Calculations on alpha-germanium telluride (-1.6% equibiaxial strain in (0001)) with MACE-MPA-0 (machine-learned potential) yield a V/N of 28.3 Å3/atom. When unstrained GeTe (Fm-3m) is measured, the volume is 27.16 Å³/atom (diffraction).
With r²SCAN+D3(BJ), we obtain for ordered In$_{0.5}$Ga$_{0.5}$S (space group P6$_3$mc) (+3% equibiaxial strain in (0001)) an a-axis lattice constant of 3.823 Å, a lattice parameter c of 15.70 Å, a density ρ of 4.155 g/cc, a mean nearest-neighbour (NN) spacing of 2.458 Å, a shortest center-to-vertex distance in the S coordination polyhedron of 2.406 Å and a maximum distance from S to its first-shell neighbors of 2.509 Å.
With DFT-HSE06, we obtain for WVS2Te2 (space group P3m1) a magnetization M of 0.21 Bohr magnetons per atom.
With DFT-PBEsol, we obtain for CdHgAsF (space group R3m) a DOS near E$_F$ (about ±0.2 eV) of 0.261 states/eV per atom and an average electron speed at the Fermi level of 4.170 10⁵ m/s.
Calculations on LiTlSn$_2$As$_4$ (space group I$\bar{4}$) (at 3 GPa) with DFT-PBE (remark: doubtful: the gap is so narrow that the bands may be inverted) yield a harmonic mean of the directional hole effective masses of 0.064 mₑ.
Calculations on Ca$_2$ZrSnO$_6$ (space group P4/mmm) with MACE-MPA-0 (machine-learned potential) yield a ΔE$_f$ of -2.73 eV per atom.
With MACE-MPA-0 (machine-learned potential), we obtain for In$_3$P$_2$Sb (space group Imm2) a V/N of 29.3 Å3/atom.
Calculations on Cs$_3$LuBr$_6$ (space group Fm$\bar{3}$m) with DFT-PBEsol (remark: doubtful) yield a harmonic mean of the directional hole effective masses of 2.458 mₑ.
With DFT-PBEsol, we obtain for FePtNi$_2$ (space group Pmma) a magnetization M of 1.17 Bohr magnetons per atom.
With DFT-PBEsol, we obtain for ordered GaP$_{0.5}$As$_{0.5}$ (space group Pmn2$_1$) (+0.8% [010] uniaxial strain) a maximum distance from Ga to its first-shell neighbors of 2.455 Å and a ⟨ε$_⊥$⟩ of -0.184 %.
With PET-MAD-S 1.6 (machine-learned potential), we obtain for Pb5C4Ge (space group R3m) a G$_H$ of 30.47 GPa, an E$_{VRH}$ of 79.45 GPa, a stiffness matrix element C11 of 116.5 GPa, a stiffness matrix element C12 of 42.29 GPa, a stiffness matrix element C13 of 42.35 GPa and a stiffness matrix element C33 of 120.9 GPa.
Calculations on MgCr4Te8 (space group R-3m) with MACE-MPA-0 (machine-learned potential) yield a lowest zone-centre optic mode frequency (negative when imaginary) of 46.55 1/cm.
Calculations on CdHgBe2S4 (space group P3m1) with DFT-PBE (remark: doubtful) yield a static relative permittivity of 11.4.
With DFT (LDA), we obtain for a two-dimensional crystal of GeBiSbTe4 (uniaxially strained in-plane by +4%, normal to a shortest lattice vector, remaining dimensions unchanged) a VBM depth below vacuum of 5.28 eV.
Calculations on MoCoB (space group Pnma) (+0.5% equibiaxial strain in (010)) with DFT-PBE yield a V/N of 10.3 Å3/atom. Experimentally, unstrained MoCoB (Pnma) has a volume of 10.39 Å³/atom (diffraction).
Calculations on ordered In$_{0.5}$Ga$_{0.5}$S$_{0.5}$Te$_{0.25}$Se$_{0.25}$ (space group P3m1) with PBE+D3(BJ) yield a total-energy difference E − E(ordered P31m) of 3.803 meV atom⁻¹.
With DFT (LDA), we obtain for ordered Hf$_{0.8}$Zr$_{0.2}$N (space group I4/mmm) (+2% equibiaxial strain in (001), other strain components zero) a DOS near E$_F$ (about ±0.2 eV) of 0.315 states/eV per atom, an E$_{strain}$ of 19.34 meV atom⁻¹ and an average in-plane stress (tensile positive) of 13.72 GPa.
With DFT-PBEsol, we obtain for CuBiTe2 (space group R3m) a DOS near E$_F$ (about ±0.2 eV) of 0.392 states/eV per atom and an average electron speed at the Fermi level of 4.250 10⁵ m/s.
With DFT-PBEsol, we obtain for a 2D sheet of ScGe$_2$SbS$_5$ (remark: doubtful: the result may have an error that comes from the set-up or the analysis) an electron band mass of 1.35 mₑ.
Calculations on ordered SnS$_{0.75}$Se$_{1.25}$ (space group Cm) with PET-OMAD-S+D3(BJ) (machine-learned potential) yield a V/N of 22.6 Å3/atom.
With revPBE, we obtain for CsCl-type ruthenium aluminide (keeping the RuGa lattice) a DOS near E$_F$ (about ±0.2 eV) of 0.868 states/eV per atom and an average electron speed at the Fermi level of 5.143 10⁵ m/s.
Calculations on BaSnO$_2$Te (space group P4/mmm) with PW91 yield a N(E$_F$) of 0.356 states/eV per atom.
With PBE0, we obtain for GaSc$_2$N$_3$ (space group I4/mmm) a computed direct gap E$_g$,dir of 2.349 eV.
With DFT-r2SCAN, we obtain for rhombohedral BiAlO$_3$ (space group R3c) (-0.75% equibiaxial strain in (0001)) a harmonic mean of the directional hole effective masses of 1.909 mₑ, an E$_{strain}$ of 1.850 meV atom⁻¹ and an average in-plane stress (tensile positive) of -3.252 GPa.